Simulation summary

crystal; space group; case; lab value; theory; remark; result
Rh3Zn2Sb; #164; +3% uniaxial deformation along [11-20], cell otherwise fixed; -; HSE06; -; "DOS near E_F (about ±0.2 eV) 0.347 states/eV per atom; energy difference ΔE with respect to the unstrained lattice 11.34 meV atom⁻¹; tension-positive uniaxial stress 8.052 GPa"
Cu2ZnCl4; #121; -; -; PBEsol+D3; -; reciprocal of the direction-averaged inverse hole effective mass 1.440 m0
manganese aluminum boride MAB phase; -; uniaxially strained by +2% along [100]; -; r2SCAN; -; minimum optical phonon frequency ω_min at the Γ point (imaginary modes negative) 229.2 cm⁻¹
Ga2PN; #123; -; -; LDA; -; DOS near E_F (about ±0.4 eV) 0.388 states/eV per atom
KRhTe2; #166; -; -; M06-HF; -; calculated E_g^dir 5.761 eV
Sc4Ir2Pt; R-3m; -; -; MACE-MPA-0 (machine-learned potential); -; "polycrystalline shear modulus in the Voigt-Reuss-Hill approximation 46.15 GPa; Hill Young's modulus E_H 123.2 GPa; stiffness matrix element C11 186.3 GPa; stiffness matrix element C12 98.12 GPa; stiffness matrix element C13 97.74 GPa; stiffness matrix element C33 162.0 GPa"
SrNiSi; #129; -; -; PET-OMat-S (machine-learned potential); -; formation energy from the elements -0.49 eV per atom
Sr2CdTeO6; #225; -; -; mBEEF; -; formation energy from the elements -2.16 eV per atom
LiLaScCd; #216; -; -; HSE03; without LO-TO splitting; ω_max(Γ) 281 cm⁻¹
L12 Fe3Ge; -; +1.6% (001) biaxial strain, out-of-plane dimension fixed; unstrained Fe3Ge (Pm-3m): ordered moment = 2.2 μB (for Fe, magnetization and Mossbauer spectroscopy); LDA; -; "DOS near E_F (about ±0.2 eV) 0.965 states/eV per atom; ⟨v_F⟩ 2.175 10⁵ m/s; spin polarization around the Fermi energy -63.51 %; largest local magnetic moment (spin contribution) 2.195 μB"
BaSrSi4; #71; -; -; r2SCAN; -; formation energy from the elements -0.37 eV per atom
RaCu2Cl6; #71; lattice fixed to that of RaAg2Cl6; -; r2SCAN; -; minimum optical phonon frequency ω_min at the Γ point (imaginary modes negative) -59.90 cm⁻¹
CsKPdI4; #47; -; -; PBEsol; -; "reciprocal of the direction-averaged inverse hole effective mass 0.778 m0; polycrystalline shear modulus in the Voigt-Reuss-Hill approximation 4.74 GPa; Hill Young's modulus E_H 12.10 GPa; ω_max(Γ) of the simulation cell 212.7 cm⁻¹; ν_H 0.278; polycrystalline longitudinal elastic wave velocity v_l 1.925 km s⁻¹"
LaAuCo2; R3m; -; -; PBEsol+SOC; -; total magnetic moment per atom 0.64 μ_B/atom
CsAgBr2; R-3m; -; -; HSE06+BSE; -; "binding energy of the lowest zero-momentum exciton 0.710 eV; index of refraction at 589 nm (excitons included) 2.044"
Sr2CdAgIn2; #8; -; -; N12; -; calculated E_g 0.00 eV
CsYS2O8; #164; lattice fixed to that of CsScS2O8; -; PBEsol; -; static ε_r 6.2
Sn2GeSi; P3m1; -; -; GFN1-xTB (tight binding); without LO-TO splitting; ω_max(Γ) 295 cm⁻¹
Li4BaP2; #166; -; -; PBEsol; -; bulk modulus 42 GPa
KNaZn2Bi2; #99; -; -; LDA (VWN); -; calculated E_g 0.00 eV
cesium dibromoiodide; #166; -; -; PBEsol; -; "reciprocal of the direction-averaged inverse hole effective mass 1.258 m0; polycrystalline shear modulus in the Voigt-Reuss-Hill approximation 5.28 GPa; Hill Young's modulus E_H 13.57 GPa; stiffness matrix element C11 19.34 GPa; stiffness matrix element C12 8.07 GPa"
ZnNbF6; #149; at 15 GPa; -; SevenNet-l3i5 (machine-learned potential); -; mean atomic volume 11.4 Å3/atom
rock salt zirconium nitride; #225; +1.5% biaxial strain parallel to (111); unstrained ZrN (Fm-3m): volume = 11.99 Å³/atom (diffraction); TM; -; mean atomic volume 12.2 Å3/atom
MnNiPtAl; #216; -; -; HSE06; "doubtful: the run may have ended in a false, metastable or unconverged electronic or spin state; without LO-TO splitting"; ω_max(Γ) 274 cm⁻¹